{"formula": "Cd2BrCl3", "sg": "Fmm2, no. 42", "xc": "PBE+D3(BJ)", "energy of mixing from CdCl2 and CdBr2 in the P-4m2 structure [meV/atom]": 1.565, "hole mass (harmonic mean over directions) [m_e]": 1.196}
{"formula": "(100) BeCdSn2P4 surface", "sg": "I-4, no. 82", "case": "11.3 Å thin film", "xc": "r²SCAN", "calculated band gap [eV]": 1.11}
{"formula": "CrFeO3", "sg": "R-3", "case": "neutral Fe vacancy, 40-atom cell", "xc": "PBEsol", "net spin moment of the cell [μB]": 14, "largest spin moment on one atom [μB]": 3.417}
{"formula": "(100) MgSn surface", "sg": "Pmmn, no. 59", "case": "10.6 Å thin film", "xc": "LDA", "mean distance to the nearest neighbour [Å]": 2.904, "distance between the film's outermost nuclei [Å]": 8.781, "shortest distance between two atoms [Å]": 2.824}
{"formula": "Cd2Zn2Se3S", "sg": "Fmm2, no. 42", "xc": "PBE", "hole mass (harmonic mean over directions) [m_e]": 0.213, "energy of mixing from CdZnS2 and CdZnSe2 in the P-4m2 structure [meV/atom]": 3.795}
{"formula": "(11-20) K4PtPd surface", "sg": "R-3m, no. 166", "case": "8.0 Å thin film", "xc": "vdW-DF", "electron affinity [eV]": 1.83}
{"formula": "W", "case": "(001) film, about 14 Å thick, with Au for the outermost W", "xc": "LDA", "work function [eV]": 5.35}
{"formula": "monoclinic ZrO2", "experiment": "band gap = 5.5 eV", "xc": "HSE06@PBE", "calculated band gap [eV]": 5.56}
{"formula": "(11-20) HfSn surface", "sg": "R-3m, no. 166", "case": "9.6 Å thin film", "xc": "PBE", "density of states within about 0.2 eV of the Fermi level [states/eV per atom]": 0.761}
{"formula": "(111) cuprite Cu2O surface", "case": "10.0 Å thin film", "experiment": "bulk Cu2O (Pn-3m): band gap = 2.12 eV (300 K)", "xc": "HSE06", "calculated smallest direct gap [eV]": 1.850}
{"formula": "AlGaB2As4", "sg": "P-42m, no. 111", "xc": "PET-MAD-S 1.6 (machine-learned potential)", "bulk modulus [GPa]": 91}
{"formula": "Co4Cu3", "sg": "P3m1, no. 156", "xc": "LDA", "remark": "doubtful: it includes the strain energy of another functional's geometry", "formation energy [eV per atom]": 0.09}
{"formula": "Al3GaAs4", "sg": "P-43m, no. 215", "xc": "GFN1-xTB (tight binding)", "bulk modulus [GPa]": 65}
{"formula": "SnSi3O8", "sg": "C2/m, no. 12", "xc": "PBEsol", "formation energy [eV per atom]": -2.47}
{"formula": "HfZrN2", "sg": "P3m1, no. 156", "case": "substitutional Ta impurity at the Zr site (site 3 of 4), x_Ta = 25%", "xc": "r²SCAN", "density of states within about 0.4 eV of the Fermi level [states/eV per atom]": 0.246}
{"formula": "Ir2GeSi", "sg": "P21, no. 4", "xc": "PBE", "bulk modulus [GPa]": 225}
{"formula": "GaAl6As5Sb2", "sg": "Cm, no. 8", "case": "neutral As on the Sb site (next to 4 Al), 42-atom cell, μ_i = μ_i(pure element)", "xc": "LDA", "formation energy [eV]": -0.81}
{"formula": "LaBi3Al4O12", "sg": "Im-3m, no. 229", "xc": "r²SCAN", "volume [Å³ per atom]": 10.7}
{"formula": "(111) antifluorite Li2Te surface", "case": "11.3 Å thin film", "xc": "r2SCAN+D3(BJ)", "remark": "doubtful: it includes the strain energy of another functional's geometry", "surface energy [J/m²]": 0.38}
{"formula": "CdHgZnTe3", "sg": "P1, no. 1", "xc": "mBJ", "calculated band gap [eV]": 1.33}
{"formula": "(0001) alpha-Ga2O3 surface", "sg": "R-3c, no. 167", "case": "4.5 Å thin film", "xc": "PBE", "ionization energy [eV]": 6.24}
{"formula": "NbGeCSi", "sg": "P3m1", "case": "(11-20) surface, 3.7 Å film", "xc": "PBE", "work function [eV]": 3.37}
{"formula": "ZrTiS3Se", "sg": "P3m1, no. 156", "case": "substitutional P impurity at the S site (site 2 of 3), 1 in every 12 substituted", "xc": "LDA", "remark": "doubtful", "density of states within about 0.4 eV of the Fermi level [states/eV per atom]": 0.306}
{"formula": "(100) NbW2 surface", "sg": "I4/mmm, no. 139", "case": "4.8 Å thin film", "xc": "PBE", "surface energy [J/m²]": 3.60}
{"formula": "(11-20) MgSnN2 surface", "sg": "R3m, no. 160", "case": "10.1 Å thin film", "xc": "r²SCAN", "remark": "doubtful: it includes the strain energy of another functional's geometry", "surface energy [J/m²]": 1.54}
{"formula": "(11-20) VNbN2 surface", "sg": "P-6m2, no. 187", "case": "7.1 Å thin film", "xc": "PET-OMat-S (machine-learned potential)", "surface energy [J/m²]": 2.57}
{"formula": "TiZrO4", "sg": "P21, no. 4", "experiment": "TiZrO4 (alloy, Pbcn): formation enthalpy = -2024 kJ/mol, or -3.496 eV/atom (298.15 K, oxide-melt solution calorimetry)", "xc": "SevenNet-l3i5 (machine-learned potential)", "formation energy [eV per atom]": -3.14}
{"formula": "(11-20) AuZn surface", "sg": "P63/mmc, no. 194", "case": "8.1 Å thin film", "xc": "PBEsol+D3(BJ)", "remark": "doubtful: it includes the strain energy of another functional's geometry", "surface energy [J/m²]": 1.18}
{"formula": "CdCl2", "sg": "R-3m", "case": "sheet, 2 layers", "xc": "revPBE+D3(BJ)", "electron affinity [eV]": 3.98}
{"formula": "InGaP2", "sg": "Pm, no. 6", "case": "substitutional Ge impurity at the P site (site 4 of 6), 1 in every 12 substituted", "xc": "PBEsol", "lattice constant a [Å]": 6.985, "lattice constant b [Å]": 3.963, "lattice constant c [Å]": 9.924, "mean distance from the doped site to its 4 nearest neighbours [Å]": 2.492, "change in volume per atom [%]": 0.948}
{"formula": "(11-20) Mg4S2SeTe surface", "sg": "P3m1, no. 156", "case": "8.4 Å thin film", "xc": "HSE06", "electron affinity [eV]": 2.98}
{"formula": "CoNiCuAl3", "sg": "C2, no. 5", "xc": "r²SCAN", "density of states within about 0.4 eV of the Fermi level [states/eV per atom]": 0.399}